First-principles data

r2SCAN meta-GGA run on CdInGaSe2Te2 in C2 finished: hole mass (harmonic mean over directions) = 0.296 m_e
DFT-LDA run on SbTeCl in C2/m, No. 12 finished: volume = 29.1 Å³ per atom
r2SCAN meta-GGA run on Ru2La2SiGe in Imma, No. 74 finished: mean distance from Si to its 4 nearest neighbours = 2.422 Å
r2SCAN meta-GGA run on In2K3I5 in C2/m, No. 12 finished: highest zone-centre vibration of the computed cell = 117.8 cm⁻¹
HSE06 hybrid DFT run on Sr3CaTa2O9 in P-3m1 finished: calculated band gap = 4.86 eV
GW (G0W0@PBE) run on PbCa2Br6 in C2/m, No. 12, +2.4% biaxial strain parallel to (001) finished: calculated smallest direct gap = 4.986 eV
DFT (PBEsol) run on ZrAuCu4 in F-43m, -1.6% biaxial strain in the (111) plane finished: lowest optical phonon at the zone centre (negative if imaginary) = 108.1 cm⁻¹
MACE-MPA-0 (machine-learned potential) run on BiRbSeTe in R3m, No. 160 finished: lowest optical phonon at the zone centre (negative if imaginary) = 47.15 cm⁻¹
DFT (PBEsol) run on Ca2SrSe3 in P-3m1, No. 164 finished: hole mass (harmonic mean over directions) = 0.383 m_e, shear modulus (Hill average) = 32.49 GPa, Young's modulus (Hill average) = 80.05 GPa, elastic constant C11 = 90.19 GPa, elastic constant C12 = 25.69 GPa
HSE06 hybrid DFT run on BaGeAs2O8 in C2/m, No. 12, +0.5% biaxial strain parallel to (001) (remark: without LO-TO splitting) finished: highest zone-center phonon frequency = 958 cm⁻¹
SevenNet-0 (machine-learned potential) run on GdKO2 in R-3m (remark: without LO-TO splitting) finished: highest zone-center phonon frequency = 475 cm⁻¹
HSE06+D3(BJ) run on HfSe2IBr in C2, No. 5 finished: hole mass (harmonic mean over directions) = 1.174 m_e, energy of mixing from HfSe2I2 and HfSe2Br2 in the C2/m structure = 11.62 meV/atom
DFT (PBEsol) run on GaAlAg2S2Te2 in P1, No. 1 finished: volume = 24.9 Å³ per atom
r2SCAN meta-GGA run on AuPd2Sc in P4/mmm, No. 123 finished: density of states within about 0.2 eV of the Fermi level = 0.192 states/eV per atom, mean Fermi velocity = 4.146 10⁵ m/s, Drude plasma energy (mean over directions) = 2.808 eV, Drude plasma energy (in the basal plane) = 2.783 eV, Drude plasma energy (along c) = 2.857 eV, resistivity times mean free path, ρλ (mean over directions) = 38.74 10⁻¹⁶ Ω m²
WC run on Ge2Sn2S3Se in Pm, No. 6 (remark: doubtful: it includes the strain energy of another functional's geometry) finished: formation energy = -0.36 eV per atom
HSE06 hybrid DFT run on Al2YSc2N5 in R3m, No. 160, +1.5% biaxial strain parallel to (0001) finished: strain normal to the (0001) plane = -0.544 %
r2SCAN meta-GGA run on Nb3Sb in Pm-3n, -1.2% biaxial strain in the (110) plane finished: density of states within about 0.2 eV of the Fermi level = 0.527 states/eV per atom, energy relative to the unstrained cell = 5.222 meV/atom, mean in-plane stress, positive in tension = -3.857 GPa
DFT (PBEsol) run on Zr2HfSiO8 in P-42m, No. 111 finished: lowest optical phonon at the zone centre (negative if imaginary) = 105.4 cm⁻¹, mean electronic relative permittivity = 5.001, long-wavelength refractive index (mean over directions) = 2.236, birefringence (extraordinary less ordinary index) = -0.009
DFT (PBEsol) run on ε-SnAg3 in Pmmn, No. 59 finished: volume = 18.2 Å³ per atom [measured: volume 18.49 Å³/atom (diffraction)]
r2SCAN meta-GGA run on NiCo2Fe6Si3 in Imm2, No. 44 finished: formation energy = -0.33 eV per atom
DFT (PBEsol) run on K2BaMnBr6 in P-3m1 finished: calculated band gap = 1.74 eV
rMS-RPBEl run on GaNi2CaSi in I4mm, No. 107 finished: density of states within about 0.2 eV of the Fermi level = 0.611 states/eV per atom
DFT-LDA run on 10H-ZnS, +1.5% biaxial strain parallel to (11-20) finished: volume = 19.0 Å³ per atom [measured: unstrained ZnS (10-layer polytype, P63mc): volume 19.76 Å³/atom (diffraction)]
r²SCAN+D3(BJ) run on Hf2N2AtBr in C2/c, No. 15 finished: formation energy = -1.85 eV per atom
HISS run on La2Br4ICl in Amm2, No. 38 finished: bulk modulus = 10 GPa
PET-OMAD-S (machine-learned potential) run on V2NbHfC4 in Pmm2, No. 25 finished: lowest optical phonon at the zone centre (negative if imaginary) = 121.2 cm⁻¹
SG4 run on Pt10RhIr in I4/mmm, No. 139 finished: volume = 14.8 Å³ per atom
r2SCAN meta-GGA run on MoW2Nb3 in P2/m, No. 10, ε_[001] = +0.75%, uniaxial finished: lowest optical phonon at the zone centre (negative if imaginary) = 104.8 cm⁻¹
r2SCAN meta-GGA run on AlRbCs2F6 in R-3, No. 148, constrained to the Cs2RbRhF6 lattice finished: lowest optical phonon at the zone centre (negative if imaginary) = 53.04 cm⁻¹, mean electronic relative permittivity = 2.107, long-wavelength refractive index (mean over directions) = 1.451, birefringence (extraordinary less ordinary index) = 0.000
DFT-LDA run on CdMgRb2As2 in P-4m2, No. 115 finished: elastic constant C13 = 15.36 GPa, elastic constant C33 = 38.72 GPa, elastic constant C44 = 6.57 GPa, Poisson's ratio (Hill average) = 0.282, longitudinal speed of sound in a polycrystal = 3.181 km/s, transverse speed of sound in a polycrystal = 1.753 km/s
r2SCAN meta-GGA run on CdGa4 in C2/m, No. 12 (remark: doubtful: it relaxed to a cell whose proportions differ from the given one's by over 8%) finished: volume = 20.3 Å³ per atom
HSE06+D3(BJ) run on InTlH2S2 in P-1, No. 2 finished: calculated band gap = 2.06 eV